First-principles data

r2SCAN+rVV10 gives Li2IrSn (No. 216) a mean atomic volume of 15.0 Å3/atom.
r²SCAN predicts that Na3Sc(BO3)2 (P21/c) has a mean atomic volume of 11.0 Å3/atom. Experimentally, it has a volume of 11.13 Å³/atom (153 K, diffraction).